| Compound | Space group | Case | experiment | Method | Result |
|---|---|---|---|---|---|
| InS | P-6m2 | lattice fixed to that of InSe | unstrained InS (orthorhombic, Pnnm): band gap = 2.11 eV (single crystal, 10 K, optical absorption) | PBE0 | theoretical energy gap 1.71 eV |
| LuYMgO4 | I4mm | - | - | DFT (PBE) | theoretical energy gap 3.25 eV |
| PtAu | P4/mmm | - | - | CHGNet 0.3.0 (machine-learned potential) | elastic tensor component C44 33.30 GPa; VRH Poisson's ratio 0.439; longitudinal sound velocity vl (polycrystalline) 3.550 km/s; polycrystalline transverse sound velocity 1.175 km/s; elastic-constant Debye temperature TD 155.0 K |
| MgRh | Pm-3m | lattice fixed to that of RhAl | - | MACE-MPA-0 (machine-learned potential) | modulus of rigidity (Hill average) 78.80 GPa; VRH Young's modulus 207.8 GPa; elastic tensor component C11 268.1 GPa; elastic tensor component C12 151.6 GPa; elastic tensor component C44 96.52 GPa; VRH Poisson's ratio 0.318 |
| argutite (GeO2) | - | (001) in-plane biaxial strain of +0.5% | unstrained GeO2 (P42/mnm): volume = 9.26 Å³/atom (diffraction) | DFT (r2SCAN) | volume 9.4 A^3/atom |
| Ga2AlAs3 | P3m1 | +3% biaxial strain in the (0001) plane | - | DFT (PBEsol) | lowest zone-center optical phonon frequency (negative if imaginary) 54.54 cm⁻¹ |
| Hf4W | P-3m1 | at 0.5 GPa | - | DFT (LDA) | theoretical energy gap 0.00 eV |
| PbTi2ZrO6 | P4/mmm | - | - | SevenNet-0 (machine-learned potential) | formation energy from the elements -2.45 eV per atom |
| GeTiO4 | Cmmm | - | - | r2SCAN0 | theoretical energy gap 3.92 eV |
| Co3Ti2ZrP3 | Ima2 | - | - | DFT (PBE) | volume 12.9 A^3/atom |
| Ta3ZrSi4 | Pm | - | - | PET-OMat-S (machine-learned potential) | volume 15.9 A^3/atom |
| Mg6SeTe5 | Cm | - | - | PBE+D3 | CBM effective mass 0.18 mₑ |
| Fe2V8Y9Ge10 | Immm | - | - | DFT (PBE) | unit cell dimension a 5.669 Å; b-axis length 13.21 Å; cell parameter along the c axis 14.53 Å |
| Sn2InAl3O8 | Cm | - | - | PW91 | CBM effective mass 0.33 mₑ |
| CdZn4S5 | I-4m2 | +2% biaxial strain in the (110) plane | - | Stillinger-Weber (force field) | E_strain 4.519 meV/atom; mean biaxial stress (tension positive) 1.735 GPa |
| Zn7HgSe4S4 | Pm | (001) in-plane biaxial strain of -1% | - | Stillinger-Weber (force field) | E_strain 1.969 meV/atom; mean biaxial stress (tension positive) -1.448 GPa |